Calculated properties

RuSb (space group Pnma, #62) | r²SCAN | volume per atom: 18.5 A^3/atom; vs measured: volume 18.15 Å³/atom (diffraction)
LaGa3 (space group C2/m, #12) | PET-OMat-S (machine-learned potential) | ΔHf: -0.60 eV per atom
FrAlGe (space group P4/nmm, #129) | PET-MAD-S 1.6 (machine-learned potential) (remark: doubtful: it relaxed to a cell whose proportions differ from the given one's by over 8%) | single-crystal elastic constant C11: 46.90 GPa | single-crystal elastic constant C12: 0.48 GPa | single-crystal elastic constant C13: 2.91 GPa | single-crystal elastic constant C33: 15.62 GPa | single-crystal elastic constant C44: -1.70 GPa
Ti7Co6 (space group R-3m) | r²SCAN | electronic DOS in a window of about ±0.4 eV centered on the Fermi energy: 1.032 states/eV per atom
MgSnN2 (space group I-42d, #122) | MS1 | electron band mass: 0.15 m0
Be2Sn2P3As (space group C2, #5), In_Sn center, 1/8 substitution | LAK (remark: doubtful: it includes the strain energy of another functional's geometry) | energy of substitution: 0.28 eV
Y2Mg3SiGe (space group P-1) | r2SCAN+D3(BJ)-ATM | electronic DOS in a window of about ±0.4 eV centered on the Fermi energy: 0.455 states/eV per atom
AgAl3(100) (space group Pmmn, #59), 5.8-Å-thick slab | r²SCAN (remark: doubtful) | vacuum work function: 4.16 eV
Mo4S5Se2Te (space group Pm, #6), isolated sheet, 1-layer slab | r2SCAN+D3(BJ)-ATM+SOC | calculated Eg^dir: 1.536 eV
Mg2RhAu(110) (space group P4/mmm, #123), 13.7-Å-thick slab | HISS+SOC | calculated E_gap: 0.00 eV
In2Al3PAs4 (space group Cm), (010) surface, 8.2 Å film | r²SCAN | calculated E_gap: 1.58 eV
BaSr2CrF8 (space group P-1, #2) | HSE06 | calculated maximum bandgap in the neighbourhood of the Fermi energy: 4.671 eV | calculated gap between the highest occupied and lowest unoccupied levels: 4.671 eV | maximum local spin moment: 3.291 μ_B
La3Rh4Ga2 (space group C2/m), (010) surface, 8.4 Å film | HSEsol | calculated E_gap: 0.00 eV
HfVO4, (001)-oriented slab, ~10 Å thick ({110} of the parent tetragonal lattice) | HISS | net magnetic moment μ: 0.17 μ_B/atom
Y4TaN5 (space group I4), (110) surface, 21.1 Å film | HSE06 | vacuum work function: 2.61 eV
Ag2SiTe3 (space group Cmc2_1, #36) | r²SCAN | volume per atom: 30.5 A^3/atom